{"formula": "NaCl-type AgF", "xc": "DFT-LDA", "volume per atom [Å3/atom]": 13.7, "experiment": "volume = 14.89 Å³/atom (diffraction)"}
{"formula": "CoV2Se4", "sg": "C2/m", "xc": "DFT (PBEsol)", "volume per atom [Å3/atom]": 16.1}
{"formula": "Al4CuNiRhRu", "sg": "Pmm2, no. 25", "case": "applied [100]–[010] shear of +1.5%", "xc": "PET-MAD-S 1.6 (machine-learned potential)", "E_strained − E_unstrained [meV/atom]": 1.156, "shear stress τ [GPa]": 1.914}
{"formula": "ordered AlSe0.5S0.5", "case": "2D form, under an in-plane biaxial strain of -0.75%", "xc": "PBE+D3", "electron affinity (EA) [eV]": 3.98}